First-principles data

At the r²SCAN level, BaInSn in P6_3/mmc, no. 194 shows a D(EF) of 0.21 per eV per atom.

According to r²SCAN, MgCu2Si in Cmcm, no. 63 has a D(EF) of 0.36 per eV per atom.

At the r²SCAN level, CaAmV2O8 in I-4m2 shows a net magnetization of 0.42 Bohr magnetons per atom.

At the r²SCAN level, CaZn in Cmcm, no. 63 shows a ρ × λ (worst axis) of 20.0 ×10⁻¹⁶ Ω m².

At the r²SCAN level, FeNi in C2/m, no. 12 shows an imaginary part of the interband dielectric function at 0.5 eV of 32, an imaginary part of the interband dielectric function at 0.75 eV of 25, an imaginary part of the interband dielectric function at 1 eV of 25, an imaginary part of the interband dielectric function at 1.25 eV of 20, an imaginary part of the interband dielectric function at 1.5 eV of 25 and an imaginary part of the interband dielectric function at 2 eV of 23.

According to r2SCAN+rVV10, BaAg2GeSe4 in I222 has a m*_DOS (electrons) of 0.44 m0, an effective density of states in the conduction band at room temperature of 7.3e+18 per cm³, an energy separation to the next conduction band of 1.68 eV, a hole effective mass mp* of 0.38 m0, a density-of-states mass md* for holes of 0.38 m0 and an effective density of states at the valence band edge at room temperature of 6e+18 per cm³.

At the r²SCAN level, Ce2IrIn8 in P4/mmm, no. 123 shows a reflectance (λ = 450 nm) of 55 %, a reflectance (λ = 550 nm) of 59 %, a reflectance (λ = 633 nm) of 60 % and a reflectance (λ = 650 nm) of 60 %.

According to r2SCAN+rVV10 shifted to the HSE06 gap, C13H11NO5 in P-1, no. 2 has a refractive index n at 32° from [010] (λ = 589 nm) of 1.62, a real part of the refractive index at 589 nm with the electric field 32° off the a axis of 1.87 and a refractive index (589 nm, nearly ⊥ ab plane) of 2.11.

At the r2SCAN+U+rVV10 level, KFe2PdCl8 in C2/m, no. 12 shows a shortest Fe–Cl bond length of 2.18 angstrom, a shortest Pd–Cl bond length of 2.42 angstrom and a shortest K–Cl bond length of 3.10 angstrom.

According to r²SCAN, Ba3In8Al3 in C2/m, no. 12 has an imaginary part of the interband dielectric function at 0.5 eV of 74, an imaginary part of the interband dielectric function at 0.75 eV of 54, an imaginary part of the interband dielectric function at 1 eV of 40, an imaginary part of the interband dielectric function at 1.25 eV of 31, an imaginary part of the interband dielectric function at 1.5 eV of 30 and an imaginary part of the interband dielectric function at 2 eV of 24.

At the r²SCAN level, LaNi5Cu7 in Imm2, no. 44 shows an average Bader charge of La of 1.52 e, an average Bader charge of Ni of -0.24 e and an average Bader charge of Cu of -0.05 e.

At the r²SCAN level, Sc5TeSe5 in C2/m, no. 12 shows a N(EF) with SOC of 0.46 per eV per atom.

At the r2SCAN+rVV10 level, PdIr3Se8 in C2/m shows an average Bader charge of Pd of 0.27 e, an average Bader charge of Ir of 0.25 e and an average Bader charge of Se of -0.13 e.

According to r2SCAN+rVV10, SbCl4F in I-4, no. 82 has a CBM effective mass of 0.68 m0.

At the r²SCAN level, Ni4Al in I4/m, no. 87 shows a μ0M of 0.33 T and a degree of spin polarisation at the Fermi energy of -53 %.

According to r²SCAN, Ba2SrTaO6 in P2_1/c, no. 14 has a net magnetization of 0.10 Bohr magnetons per atom.

At the r²SCAN level, Co5Ge2 in P63cm shows a net magnetization of 0.91 Bohr magnetons per atom.

At the r²SCAN level, La3Au3Zn8 in Immm, no. 71 shows a La 5d PDOS at EF (states/eV/La atom) of 1.21, a La 4f PDOS at EF (states/eV/La atom) of 0.11, an Au 5d PDOS at EF (states/eV/Au atom) of 0.077 and a Zn 3d PDOS at EF (states/eV/Zn atom) of 0.010.

At the r2SCAN+rVV10 level, PdSe6Cl2 in P2_1/c, no. 14 shows a mean Pd Bader volume of 19.4 Å3, a mean Se Bader volume of 26.4 Å3 and a mean Cl Bader volume of 27.6 Å3.

According to r²SCAN, Ca6Si3O11(OH)2 in P-1 has a volume per atom of 12.4 Å³/atom. In experiments on it, the volume is 12.45 Å³/atom (diffraction).

At the r²SCAN level, HfNiGe2 in P4/nmm, no. 129 shows an E_f of -0.51 eV per atom.

According to r2SCAN+rVV10, SnTe2 in Pbca, no. 61 has a Sn 5s PDOS at EF (states/eV/Sn atom) of 0.019, a Sn 5p PDOS at EF (states/eV/Sn atom) of 0.093, a Te 5s PDOS at EF (states/eV/Te atom) of 0.017 and a Te 5p PDOS at EF (states/eV/Te atom) of 0.16.

At the r²SCAN level, La9Mg5Ni4 in P4/mmm, no. 123 shows an imaginary part of the interband dielectric function at 3 eV of 11 and an imaginary part of the interband dielectric function at 5 eV of 4.5.

At the r²SCAN level, Sc3Pt2AuIn3 in P-62m, no. 189 shows a shortest Au–In bond length of 2.77 angstrom, a shortest Pt–In bond length of 2.78 angstrom and a shortest Sc–Pt bond length of 2.92 angstrom.

At the r2SCAN+rVV10 level, Cs2NpBr4Cl2 in C2/m, no. 12 shows a volume per atom of 34.9 Å³/atom.

At the r²SCAN level, Ba2SrGe12O27 in C2, no. 5 shows a m*_DOS (electrons) of 0.39 m0, an effective density of states in the conduction band at room temperature of 6e+18 per cm³, an energy separation to the next conduction band of 1.61 eV, a hole effective mass mp* of 5.4 m0, a density-of-states mass md* for holes of 15 m0 and an effective density of states at the valence band edge at room temperature of 1.4e+21 per cm³.

According to r²SCAN, D022 VPd3 in I4/mmm, no. 139 has an imaginary part of the interband dielectric function at 0.5 eV of 79, an imaginary part of the interband dielectric function at 0.75 eV of 80, an imaginary part of the interband dielectric function at 1 eV of 68, an imaginary part of the interband dielectric function at 1.25 eV of 47, an imaginary part of the interband dielectric function at 1.5 eV of 36 and an imaginary part of the interband dielectric function at 2 eV of 25.

At the r²SCAN level, NaPbPdF6 in P42nm shows a net magnetization of 0.11 Bohr magnetons per atom.

At the r2SCAN+rVV10 level, LiSrPaSe4 in Imma, no. 74 shows a volume per atom of 27.3 Å³/atom.

According to r²SCAN, Pr2B5 in C2/c has a modulus of rigidity (G) of 70.4 GPa, a modulus of elasticity of 176 GPa, a Poisson coefficient of 0.25, a density ρ of 5.70 g/cc, a bulk modulus (K) of 115 GPa and a universal anisotropy index A^U of 3.5.

At the r²SCAN level, NaCaAlH6 in F-43m, no. 216 shows a volume per atom of 10.1 Å³/atom.

According to r2SCAN+rVV10, Y3InTe in P2_1/m, no. 11 has a volume per atom of 29.4 Å³/atom.